Computed values

AgBrClLi [P4/mmm], ε_biax = +2.4% in the (100) plane, all other strains zero | PBE0@PBE | calculated bandgap energy: 3.38 eV
LaO3Y [P3m1], at 5 gigapascals | GGA-PBE | calculated bandgap energy: 4.10 eV
AlGa2N3 [Imm2] | PBE0@PBE | calculated bandgap energy: 4.42 eV [experimental value: AlGa2N3 (alloy, P63mc): band gap 4.09 eV (film, photoluminescence peak)]
Cd2MgS3 [P6_3mc], at 1.5 gigapascals | HSE06@PBE | calculated bandgap energy: 2.64 eV
Cd2MgSe4Zn [R3m] | r²SCAN | calculated bandgap energy: 1.47 eV
WO3 [Pm-3m], +3% uniaxial strain along [111] | GW (G0W0@PBE) | calculated bandgap energy: 0.83 eV [experimental value: unstrained WO3 (monoclinic, P21/c): band gap 2.8 eV]
Cd2TiSnO6 [R3], +1.6% biaxial strain in the (0001) plane, other dimensions held | GGA-PBEsol | calculated bandgap energy: 2.00 eV
Al9Co2K [P6/mmm] | LDA | calculated bandgap energy: 0.00 eV